Simulation summary

1. zircon-type YAsO4: LAK cell parameter a 7.102 Å, lattice constant c 6.347 Å; vs experimental value: a = 7.039, c = 6.272 Å (chernovite, single crystal)
2. CrC6O6 in Pnma: r2SCAN+D4 cell parameter a 11.387 Å, cell length b 10.842 Å, lattice constant c 6.154 Å; vs experimental value: a = 11.769, b = 11.092, c = 6.332 Å (diffraction, on the paper's own axes)
3. α-Na2MoO4: RPBE volume 14.8 Å3/atom; vs experimental value: volume = 13.50 Å³/atom (298 K, diffraction)
4. B4C in Cm: r2SCAN meta-GGA (remark: in the model cell's axes, which needn't be the real crystal's) C11 523 GPa, C12 95.5 GPa, C13 91.3 GPa, C44 217 GPa
5. wurtz-stannite Cu2MgSiS4: HSE06+D3 E_form -0.86 eV per atom
6. hercynite (FeAl2O4): r2SCAN0 E_form -2.96 eV per atom; vs experimental value: formation enthalpy = -1969 kJ/mol, or -2.916 eV/atom (298 K)
7. NaAlGe in P4/nmm: revPBE E_form -0.19 eV per atom
8. HgCdSBr in Cmmm: MS2 E_form -0.22 eV per atom
9. magnesite (MgCO3) in R-3c: r2SCAN0 C33 168 GPa, C44 62.6 GPa, C66 101 GPa; vs experimental value: C33 = 156 GPa (magnesite, 298 K), C44 = 54.8 GPa (magnesite, 298 K), C66 = 93 GPa (Brillouin scattering)
10. KH3Se2O6 in Pbcn, cell and ions relaxed in r2SCAN+rVV10: G0W0@r2SCAN, plus r2SCAN's shift by spin-orbit coupling computed direct band gap 7.62 eV; vs experimental value: optical gap = 4.9 eV (single crystal, 298 K, approximate value, optical absorption edge)
11. Mn3Sn in P6_3/mmc: HSEsol cell parameter a 5.876 Å, lattice constant c 4.712 Å; vs experimental value: a = 5.66, c = 4.53 Å (hexagonal DO19)
12. Ba5Ta4O15 in P-3m1: B3LYP E_form -3.29 eV per atom
13. KF in Fm-3m: HSE06+D3 G (polycrystalline average) 19.4 GPa, isotropic Young's modulus 49.7 GPa, isotropic Poisson ratio ν 0.278, C11 83.9 GPa, C12 13.9 GPa, C13 13.9 GPa; vs experimental value: shear modulus = 16 GPa, Young's modulus = 41 GPa, Poisson's ratio = 0.28, C11 = 64.9 GPa (cubic, single crystal, 295 K), C12 = 15.2 GPa (cubic, single crystal, 295 K)
14. Na2CdSnS4 in C2: r2SCAN+rVV10 energy of cohesion 3.36 eV per atom
15. spodumene (LiAlSi2O6): vdW-DF-cx cell parameter a 9.531 Å, cell length b 8.406 Å, lattice constant c 5.242 Å, crystallographic angle β 110.23 deg; vs experimental value: a = 5.22, b = 8.395, c = 9.099 Å (monoclinic pyroxene (alpha-spodumene), single crystal, 294 K, I2/a setting, single-crystal X-ray diffraction, on the paper's own axes)
16. reedmergnerite (NaSi3BO8): r2SCAN meta-GGA compression modulus 77 GPa; vs experimental value: bulk modulus = 69 GPa (reedmergnerite, single crystal, high-pressure X-ray diffraction)
17. orthoferrite TbFeO3: r2SCAN+rVV10 volume 11.2 Å3/atom; vs experimental value: volume = 11.39 Å³/atom (diffraction)
18. Na2Zn3(SeO3)4 in C2/c: revTPSS computed bandgap energy 3.81 eV
19. Bi6Cu3S10I in Pnma: BLYP (remark: it relaxed far from the starting structure) cell parameter a 18.651 Å, cell length b 4.157 Å, lattice constant c 28.449 Å; vs experimental value: a = 17.476, b = 4.008, c = 27.391 Å (296 K, diffraction, on the paper's own axes)
20. LaOs2 in P6_3/mmc: RPBE spin moment of osmium 0.00 μB
21. olivine LiFePO4: r2SCAN meta-GGA cell parameter a 10.296 Å, cell length b 5.992 Å, lattice constant c 4.682 Å; vs experimental value: a = 10.33, b = 6.006, c = 4.69 Å (olivine, single crystal, 300 K, Pnma setting, powder XRD, on the paper's own axes)
22. hübnerite (MnWO4): r2SCAN meta-GGA energy of cohesion 6.05 eV per atom
23. fluorite-type AuGa2: r2SCAN, Reuss's bound at 300 K compression modulus 80 GPa
24. VCo3 in P63/mmc: OFR2 volume 10.4 Å3/atom; vs experimental value: VCo3 (P6/mmm): volume = 11.21 Å³/atom (diffraction)
25. γ(H)-Bi2MoO6: RPBE (remark: it relaxed far from the starting structure; of the electrons alone, at long wavelengths) refr. index 2.04, birefringence 0.0385
26. rock-salt SnTe in Fm-3m: BLYP compression modulus 33 GPa; vs experimental value: bulk modulus = 43.3 GPa (cubic, single crystal, 250 K, from single-crystal elastic constants)
27. MgTa2O6 in P42/mnm: DFT (PBE) (remark: of the electrons alone, at long wavelengths) refr. index 2.25, birefringence 0.101; vs experimental value: refractive index = 2.18 (along c, direct focusing in a polarizing microscope)
28. skutterudite CoAs3 in Im-3: HSE06 hybrid DFT G (polycrystalline average) 101 GPa, isotropic Young's modulus 239 GPa, isotropic Poisson ratio ν 0.182, C11 278 GPa, C12 48.6 GPa, C13 48.6 GPa
29. Cs2AgBiCl6 double perovskite: DFT (PBE) E_form -1.38 eV per atom
30. A15 V3Ge in Pm-3n: revTPSS volume 13.1 Å3/atom; vs experimental value: volume = 13.48 Å³/atom (diffraction)
31. monoclinic Al2Mo3O12: HSE06 hybrid DFT static ε_r 6.7
32. Na2MnGe2Se6 in I4/mcm: PBE+D3 (remark: D3 may have made this false) spin moment of manganese 4.06 μB